Computed values

GFN1-xTB (tight binding) run on Zr2Se3S (space group Cm), +1% biaxial strain in the (100) plane (remark: doubtful: it relaxed to a cell whose proportions differ from the given one's by over 8%) finished: volume per atom = 24.1 Å^3/atom
DFT-PBEsol run on Sr3GaNbO7 (space group I4mm), -2% biaxial strain in the (001) plane finished: cell parameter a = 3.845 Å, lattice constant c = 21.50 Å, ρ = 5.616 g/cm³, average nearest-neighbor distance ⟨dNN⟩ = 2.079 Å, shortest Ga–neighbor distance in the first coordination shell = 1.922 Å, maximum distance from Ga to its first-shell neighbors = 1.943 Å
PBE+D3(BJ) run on Ca2AgSn (space group Amm2), (100) biaxial strain, ε = +2.4% finished: calculated energy band gap = 0.00 eV
PBE0@PBE run on Mo3S4Te2, two-dimensional structure (remark: doubtful) finished: electron affinity χ = 2.70 eV
DFT (LDA) run on TaMoSe2Te2 (space group P3m1), (0001) biaxial strain, ε = -1.2% finished: volume per atom = 22.0 Å^3/atom
PBE+D3(BJ) run on ordered AlTe0.5Se0.5 (space group R3m) (remark: without LO-TO splitting) finished: highest Γ-point phonon frequency = 447 cm⁻¹
PBE+D3(BJ) run on AsP2 (space group P21/m) finished: ρ = 4.347 g/cm³, average nearest-neighbor distance ⟨dNN⟩ = 2.331 Å, cell parameter a = 3.951 Å, b-axis length = 3.471 Å, lattice constant c = 7.843 Å, conventional unit-cell parameter β = 103.6 degrees
DFT-PBEsol run on ZrWMo4N6 (space group P3m1), -1.2% strain applied along the [1-100] axis finished: volume per atom = 10.1 Å^3/atom
PBEsol+D3(BJ) run on ordered Ga0.5Al0.5N (space group Cm), Cm site ordering, fraction of unlike pairs = 56% finished: calculated energy band gap = 3.02 eV
MACE-MPA-0 (machine-learned potential) run on CrTi2HfN4 (space group Pmmm), (001) biaxial strain, ε = -1% finished: energy difference ΔE with respect to the unstrained lattice = 2.443 meV/atom, avg. in-plane stress (+ = tension) = -4.049 GPa
DFT-PBE run on MnFe2Ni3 (space group P4/mmm), (001) biaxial strain, ε = -1% finished: net magnetic moment μ = 1.42 μB per atom
GFN1-xTB (tight binding) run on NbW2MoSe8 (space group P-6m2) finished: density of states within about 0.4 eV of the Fermi energy = 0.277 states/eV per atom
WC run on SnSe, two-dimensional structure (remark: doubtful) finished: mean 2D Young's modulus = 50.79 N/m
HSE06+D3(BJ) run on HgCdC2O6 (space group R-3) finished: calculated smallest direct gap = 3.891 eV
DFT-r2SCAN run on Al6N5Sb (space group P3m1) (remark: doubtful: it includes the strain energy of another functional's geometry) finished: ΔEf = -1.29 eV per atom
SevenNet-l3i5 (machine-learned potential) run on YScN2 (space group P4/mmm) finished: volume per atom = 13.3 Å^3/atom
MS2 run on ZrSeTe, two-dimensional structure, +1% in-plane biaxial strain finished: electron affinity χ = 4.90 eV
MACE-MPA-0 (machine-learned potential) run on Mn2AlP2 (space group Cmmm) (remark: doubtful: it relaxed to a cell whose proportions differ from the given one's by over 8%) finished: volume per atom = 14.6 Å^3/atom
AM05 run on Pb3ZrTi2O9 (space group P4mm) finished: calculated energy band gap = 1.61 eV
DFT-PBE run on InGaZnO4 (space group R3m), +0.8% uniaxial strain along [11-20] finished: mean strain normal to the load axis = -0.273 %
DFT-PBE run on SbP4TaO10 (space group Pc), (010) in-plane biaxial strain of -1.5%, no out-of-plane cell relaxation finished: calculated energy band gap = 1.60 eV
DFT-PBEsol run on FeB-type LaSi (space group Pnma) finished: density of states within about 0.2 eV of the Fermi energy = 0.894 states/eV per atom, melting point = 1649 K; vs observed: melting point 1893 K (polycrystal, differential thermal analysis)
DFT-PBE run on LiZnC12 (space group P6/mmm) finished: volume per atom = 13.5 Å^3/atom
DFT-r2SCAN run on CaMn4O8 (space group R-3m) finished: density of states within about 0.4 eV of the Fermi energy = 0.266 states/eV per atom, spin polarization ratio near the Fermi energy = -96.26 %, largest local spin magnetic moment μ_spin = 2.443 Bohr magnetons